Calculated properties

rutile SnO2 (space group P42/mnm), (001) surface, 6.4 Å film | PBE0@PBE | calculated band gap 3.16 eV; vs measured: bulk SnO2 (rutile, P42/mnm): band gap = 3.7 eV
monoclinic HfSSe (space group P2/m), free-standing 2D crystal, layer count 1 | HSE06@PBE | calculated band gap 1.39 eV
matlockite-type BiOCl, free-standing 2D crystal, number of layers: 3 | r²SCAN+D4 | calculated band gap 3.07 eV; vs measured: bulk BiOCl (P4/nmm): band gap = 3.2 eV (indirect)
orthorhombic BaZnOS (space group Cmcm) | HSEsol | calculated band gap 3.27 eV; vs measured: band gap = 3.9 eV (powder, diffuse reflectance)
α-quartz GeO2(0001) (space group P3121), film thickness 11.5 Å | HSE06@PBE | calculated band gap 5.13 eV; vs measured: bulk GeO2 (hexagonal, quartz type, P3121): band gap = 6.6 eV
stishovite (SiO2) (space group P42/mnm), (001) slab, film thickness 6.7 Å | PW91 | calculated band gap 2.33 eV; vs measured: bulk SiO2 (P42/mnm): optical gap = 8.75 eV (single crystal, 290 K, optical absorption threshold)
hexagonal Zr2AlN(10-10) (space group P63/mmc), film thickness 14.0 Å | LDA | calculated band gap 0.00 eV
zincblende SnC(110), H-terminated 5.3 Å slab | WC | calculated band gap 2.29 eV
AgSc, (110) film, about 7 Å thick, with La for the outermost Sc | GGA-PBEsol | calculated band gap 0.00 eV
monoclinic InAl2N3 (space group Cm) | GGA-PBE | calculated band gap 2.12 eV
tetragonal La2Ni2In(100) (space group P4/mbm), film thickness 11.3 Å | r²SCAN | calculated band gap 0.00 eV; vs measured: bulk La2Ni2In (tetragonal Mo2FeB2 type, P4/mbm): band gap = 0 eV (metallic, no gap)
rocksalt YN(001) (space group Fm-3m), film thickness 14.7 Å | HSE06@PBE | calculated band gap 1.32 eV; vs measured: bulk YN (Fm-3m): band gap = 1.5 eV
NiRu (space group P4/mmm), (110) surface, 9.0 Å film | vdW-DF-cx | calculated band gap 0.00 eV
orthorhombic Cd5SSe4(100) (space group Imm2), film thickness 8.7 Å | r²SCAN | calculated band gap 1.85 eV
4H-SiC(10-10), H-terminated 8.0 Å slab | HSE06@PBE | calculated band gap 3.76 eV; vs measured: bulk SiC (4H, P63mc): band gap = 3.3 eV (indirect)
orthorhombic ZrSn2(010) (space group Fddd), film thickness 4.8 Å | r²SCAN | calculated band gap 0.00 eV